DFT results

r²SCAN gives Hg2Cd6S7Se in P3m1, trigonal a volume of 26 Å³ per atom.
GGA-PBEsol gives Au6Si in R-3, rhombohedral a density of states within about 0.2 eV of the Fermi level of 0.284 states/eV per atom.
GGA-PBEsol gives MnCo2Ni4Pt in Fmm2 a density of states within about 0.2 eV of the Fermi level of 1.080 states/eV per atom, a spin polarisation near the Fermi level of -59.87 % and a largest spin moment on one atom of 3.228 μB.
HISS predicts that C2H9N4O4P in Cc (remark: doubtful) has a hole mass (harmonic mean over directions) of 4.865 m_e.
optB86b-vdW gives ordered TiIn0.8Ga0.2 in P4/mmm, tetragonal a density of states within about 0.2 eV of the Fermi level of 0.847 states/eV per atom.
r²SCAN gives RhCoCdAl in F-43m, cubic (remark: doubtful: the cells may be in different spin or electronic states, so their differences needn't come from the stated change) a volume of 14 Å³ per atom.
r²SCAN gives α-SrSiO3 in C2/c (+2.4% uniaxial strain along [010]) a lattice constant a of 12.30 Å, a lattice constant b of 7.330 Å, a lattice constant c of 10.82 Å, a density of 3.596 g/cm³, a mean distance to the nearest neighbour of 1.786 Å and a shortest distance from Sr to its first shell of neighbours of 2.464 Å. Experiment gives SrSiO3 (C2/c) a = 12.305, b = 7.129, c = 10.861 Å (single crystal, single-crystal diffraction, on the paper's own axes). Experiment gives unstrained SrSiO3 (monoclinic, C2/c) a density of 3.65 g/cm³.
r²SCAN gives KBe3MnF9 in P-6c2, hexagonal a largest spin moment on one atom of 4.650 μB.
GGA-PBEsol predicts that Co6Sn5Al in Cmmm (+2.4% biaxial strain in the (010) plane) has a volume of 15 Å³ per atom.
PET-OMAD-S (machine-learned potential) gives In3AlAs2Sb2 in P3m1, trigonal a bulk modulus of 48 GPa.
r²SCAN gives Ag3Au3O4 in R-3m, rhombohedral (uniaxially strained by +1.2% along [0001]) a density of states within about 0.2 eV of the Fermi level of 0.701 states/eV per atom, an energy relative to the unstrained cell of 0.252 meV/atom and a uniaxial stress, positive in tension of 0.604 GPa.
MACE-MPA-0 (machine-learned potential) predicts that PtGe3S4 in Pmmm has a lowest optical phonon at the zone centre (negative if imaginary) of -123.5 cm⁻¹.
GGA-PBEsol predicts that Pb4ZnS4Se in R3m, rhombohedral has a calculated smallest direct gap of 1.222 eV.
LDA predicts that TiWMoCo in Imm2, orthorhombic has a magnetic moment of 0.2 μB per atom.
GGA-PBEsol predicts that HfNb2P in Cmcm, orthorhombic has a formation energy of -0.8 eV per atom.
WC predicts that CaPb2S3 in P-3m1, trigonal has a formation energy of -1.2 eV per atom.
r2SCAN+rVV10 gives MnSbS2Br in C2/m (-3% biaxial strain in the (001) plane) a magnetic moment of 1.0 μB per atom.
HSE predicts that RbAlS2 in Immm, orthorhombic has a calculated band gap of 4.0 eV.
MVS gives Ta2MoPd9 in P4/mmm (+3.6% biaxial strain in the (001) plane, other dimensions held) a magnetic moment of 0.4 μB per atom.
r²SCAN gives Pb6ZnSTe6 in R3m, rhombohedral a density of 7.728 g/cm³, a mean distance to the nearest neighbour of 3.062 Å, a lattice constant a of 4.467 Å, a lattice constant c of 78.56 Å and a mean distance from the Zn site to its 6 nearest neighbours of 3.014 Å.
r²SCAN predicts that dolomite CaMgC2O6 (uniaxially strained by +1.6% along [11-20]) has a lattice constant c of 15.85 Å, a density of 2.862 g/cm³, a mean distance to the nearest neighbour of 1.474 Å, a shortest distance from Ca to its first shell of neighbours of 2.384 Å, a longest distance from Ca to its first shell of neighbours of 2.390 Å and a mean transverse strain of -0.534 %. As measured, unstrained CaMgC2O6 (dolomite, R-3) has a = 4.81, c = 16.01 Å and a density of 2.84 g/cm³ (293 K).
HSE gives ordered Mg0.6Hg0.4Se in I-4m2, tetragonal (-0.75% (001) biaxial strain) a calculated smallest direct gap of 1.427 eV, an energy relative to the unstrained cell of 0.441 meV/atom and a mean in-plane stress, positive in tension of -0.342 GPa.
HSE12 predicts that Cu2Sn2Te3 in P21/c, monoclinic has a density of states within about 0.4 eV of the Fermi level of 0.122 states/eV per atom.
r²SCAN gives CoB (cobalt monoboride) in I41/amd, tetragonal (+1% (001) biaxial strain) an energy relative to the unstrained cell of 2.361 meV/atom and a mean in-plane stress, positive in tension of 4.960 GPa.